LDA predicts that CuPtAg4 (C2/m) (remark: without LO-TO splitting) has a maximum zone-center phonon frequency (no LO-TO splitting) of 226 1/cm.
PBEsol gives CoNiCd2 (P4/mmm) (remark: without LO-TO splitting) a maximum zone-center phonon frequency (no LO-TO splitting) of 227 1/cm.
Measurements on unstrained V2O5 (P21/m) find a highest zone-centre phonon of 1017 cm⁻¹ (powder, Raman spectroscopy). PET-MAD-S 1.6+D3(BJ) (machine-learned potential) predicts that β-V2O5 (P21/m) (+1.2% uniaxial strain along [100]) (remark: without LO-TO splitting) has a maximum zone-center phonon frequency (no LO-TO splitting) of 1058 1/cm.
Experiment gives unstrained MnGa2Se4 (I-4) a highest zone-centre phonon of 255.3 cm⁻¹ (single crystal, 295 K, polarised Raman). PET-OMat-S (machine-learned potential) predicts that MnGa2Se4 (I-4) (-1.2% biaxial strain in the (001) plane) (remark: without LO-TO splitting) has a maximum zone-center phonon frequency (no LO-TO splitting) of 233 1/cm.
PBEsol gives CoAuAgIn2 (P3m1) (remark: without LO-TO splitting) a maximum zone-center phonon frequency (no LO-TO splitting) of 199 1/cm.
HSE06 predicts that Lu4PAsBiSb (P2/m) (remark: without LO-TO splitting) has a maximum zone-center phonon frequency (no LO-TO splitting) of 255 1/cm.
PBEsol predicts that Ga5P3AsSb (R3m) (remark: without LO-TO splitting) has a maximum zone-center phonon frequency (no LO-TO splitting) of 364 1/cm.
MACE-MPA-0 (machine-learned potential) predicts that B20 CrGe (P2_13) (remark: without LO-TO splitting) has a maximum zone-center phonon frequency (no LO-TO splitting) of 254 1/cm.
r2SCAN predicts that Fe4Al3 (I4/mmm) (uniaxially strained by +4.5% along [001]) (remark: without LO-TO splitting) has a maximum zone-center phonon frequency (no LO-TO splitting) of 337 1/cm.
rVV10 predicts that AuI (C2/m) (remark: without LO-TO splitting) has a maximum zone-center phonon frequency (no LO-TO splitting) of 165 1/cm.
r2SCAN predicts that In2C (P63/mmc) (remark: without LO-TO splitting) has a maximum zone-center phonon frequency (no LO-TO splitting) of 465 1/cm.
PBEsol gives Ag2ZnGeTe4 (I-4) (+3.6% shear strain between [100] and [001]) (remark: without LO-TO splitting) a maximum zone-center phonon frequency (no LO-TO splitting) of 214 1/cm.
HSE06 gives TaMo5 (Cmmm) (10 GPa) (remark: without LO-TO splitting) a maximum zone-center phonon frequency (no LO-TO splitting) of 304 1/cm.
r2SCAN gives InHBr (Immm) (remark: doubtful: it relaxed to a cell whose proportions differ from the given one's by over 8%; without LO-TO splitting) a maximum zone-center phonon frequency (no LO-TO splitting) of 4404 1/cm.
PBEsol predicts that MgCd3S3Se (P3m1) (at 1 GPa) (remark: without LO-TO splitting) has a maximum zone-center phonon frequency (no LO-TO splitting) of 324 1/cm.
PET-OMat-S (machine-learned potential) predicts that BaLu2Ag3 (P4/mmm) (remark: without LO-TO splitting) has a maximum zone-center phonon frequency (no LO-TO splitting) of 108 1/cm.
r2SCAN gives MgCdSSe (R3m) (-1.5% (0001) biaxial strain) (remark: without LO-TO splitting) a maximum zone-center phonon frequency (no LO-TO splitting) of 320 1/cm.
r2SCAN+rVV10 gives W2CrSe4Te2 (P3m1) (remark: not the ground state; doubtful; without LO-TO splitting) a maximum zone-center phonon frequency (no LO-TO splitting) of 348 1/cm.
rVV10 gives Co2CrTe4 (P-42m) (remark: not the ground state; without LO-TO splitting) a maximum zone-center phonon frequency (no LO-TO splitting) of 299 1/cm.
MACE-MPA-0 (machine-learned potential) gives BaCdLa2O5 (Immm) (remark: without LO-TO splitting) a maximum zone-center phonon frequency (no LO-TO splitting) of 729 1/cm.
PET-OMat-S (machine-learned potential) predicts that V2GaC MAX phase (uniaxial [11-20] strain of +3.6%, laterally clamped) (remark: without LO-TO splitting) has a maximum zone-center phonon frequency (no LO-TO splitting) of 671 1/cm.
When CdIn2Te4 (I-42m) at ambient pressure is measured, the highest zone-centre phonon is 169 cm⁻¹ (infrared reflectivity). PBEsol predicts that defect chalcopyrite CdIn2Te4 (2 GPa) (remark: without LO-TO splitting) has a maximum zone-center phonon frequency (no LO-TO splitting) of 185 1/cm.
PBEsol predicts that Mg2SnTe3 (P-3m1) (remark: without LO-TO splitting) has a maximum zone-center phonon frequency (no LO-TO splitting) of 252 1/cm.
HSE06 gives Sc2Ni2Ge (Immm) (+1% (010) biaxial strain) (remark: without LO-TO splitting) a maximum zone-center phonon frequency (no LO-TO splitting) of 271 1/cm.